Bi2 Sn1 Zn1 (110) [#122], 4.6 Å thin film; PET-OMat-S (machine-learned potential); surface energy: 0.3 J/m²
Ir1 Si1 Ta1 [#62]; r2SCAN+D3(BJ); volume: 14 Å³ per atom; vs experimental value: volume = 14.64 Å³/atom (diffraction)
In3GaNAs3 [Cm], (010) surface, 4.0 Å film; r2SCAN meta-GGA; ionization energy: 5.6 eV
La2 O6 Sr1 Zr1 [#146]; r2SCAN meta-GGA; formation energy: -3.6 eV per atom